{"compound": "monoclinic violet tungsten oxide", "method": "r2SCAN+D3", "V/N [A^3/atom]": 13, "lab value": "volume = 13.16 Å³/atom (diffraction)"}
{"compound": "CdCl2-type nickel iodide", "method": "r2SCAN0", "V/N [A^3/atom]": 32}
{"compound": "K2Mn(SO4)2·2H2O", "space_group": "#2", "method": "AM05", "V/N [A^3/atom]": 12, "lab value": "volume = 11.94 Å³/atom (diffraction)"}
{"compound": "ZnCr2Se4", "space_group": "#227", "method": "LAK", "V/N [A^3/atom]": 22}
{"compound": "C14 ScMn2", "space_group": "#194", "method": "MACE-MPA-0 (a learned potential that was trained on PBE), at its own relaxed structure and not DFT's", "V/N [A^3/atom]": 14}
{"compound": "α-SnSe", "space_group": "Pnma", "method": "optB86b-vdW", "V/N [A^3/atom]": 27, "lab value": "SnSe (Fm-3m): volume = 27.27 Å³/atom (diffraction)"}
{"compound": "pyrochlore lanthanum hafnate", "space_group": "#227", "method": "rVV10", "V/N [A^3/atom]": 15}
{"compound": "RbPSe6", "space_group": "#29", "method": "GGA-PBE", "V/N [A^3/atom]": 32, "lab value": "volume = 28.92 Å³/atom (293 K, diffraction)"}
{"compound": "orthorhombic arsenic pentoxide", "method": "LDA", "V/N [A^3/atom]": 12, "lab value": "volume = 12.07 Å³/atom (diffraction)"}
{"compound": "red bronze KMo3O9", "method": "LDA", "V/N [A^3/atom]": 13, "lab value": "volume = 13.59 Å³/atom (diffraction)"}
{"compound": "double perovskite strontium aluminum niobate", "method": "RPBE", "V/N [A^3/atom]": 12}
{"compound": "NdTe2 (neodymium ditelluride)", "space_group": "#129", "method": "vdW-DF-cx", "V/N [A^3/atom]": 30, "lab value": "volume = 29.30 Å³/atom (diffraction)"}
{"compound": "Tl6SeI4 (thallium selenoiodide)", "space_group": "#128", "method": "r²SCAN", "V/N [A^3/atom]": 39, "lab value": "volume = 37.04 Å³/atom (diffraction)"}
{"compound": "beta-sodium disulfide", "method": "rev-vdW-DF2", "V/N [A^3/atom]": 22, "lab value": "Na2S2 (R-3m): volume = 26.23 Å³/atom (diffraction)"}
{"compound": "KBaB5O9", "space_group": "#14", "method": "r²SCAN", "V/N [A^3/atom]": 13, "lab value": "volume = 12.29 Å³/atom (296 K, diffraction)"}
{"compound": "hexagonal close-packed zinc", "method": "HSE06+D3", "V/N [A^3/atom]": 14, "lab value": "volume = 15.21 Å³/atom (diffraction)"}